DFT results

In the lab, Mo2S3Se (alloy, P63/mmc) shows an optical gap of 1.79 eV (1 layer, photoluminescence). r2SCAN+rVV10 gives a two-dimensional crystal of Mo2S3Se (Cm, monoclinic) (number of layers: 2) a computed band gap of 1.14 eV.

DFT-PBEsol gives HfN3NbZr (Fmm2, orthorhombic) a computed band gap of 0.00 eV.

Measurements on bulk AlAs (zincblende, F-43m) find a band gap of 2.15 eV (298 K). DFT-PBE predicts that the (001) surface of rock-salt AlAs (Fm-3m) (8.0 Å film) has a computed band gap of 0.00 eV.

DFT-PBE gives the (11-20) facet of Al2As5B3 (R3m, rhombohedral) (7.2 Å thick) a computed band gap of 0.59 eV.

DFT-PBE gives the (001) surface of diamond-cubic Ge (Fd-3m) (14.4 Å film, hydrogen-capped) a computed band gap of 0.54 eV.

In experiments on CaCd2P2 (P-3m1), the band gap is 1.58 eV (powder, photoluminescence). PBE+D3(BJ) predicts that CaCd2P2 (P-3m1) has a computed band gap of 0.92 eV.

DFT-HSE06 predicts that a thin (110)-oriented layer of PdSbSc (approximately 9 Å thick, indexed in the ordered unit cell, with Ta on the outermost Sb sites) has a computed band gap of 0.00 eV.

DFT-PBE predicts that Al4CoLa (Pmma, orthorhombic) has a computed band gap of 0.00 eV.

HSE06@PBE predicts that the (100) facet of Al2As3Ga (I-4m2, tetragonal) (4.1 Å thick) has a computed band gap of 2.49 eV.

Experimentally, BN (P-6m2) has an optical gap of 5.83 eV (film, 1 layer, UV-vis absorption). HSE06@PBE gives a two-dimensional crystal of BN (P-6m2, hexagonal) (number of layers: 4) a computed band gap of 5.64 eV.

DFT-PBEsol predicts that the (11-20) facet of GaN4ScY2 (R3m, rhombohedral) (4.9 Å thick) has a computed band gap of 0.37 eV.

HSEsol gives CdTiCl6 (C2) a computed band gap of 3.14 eV.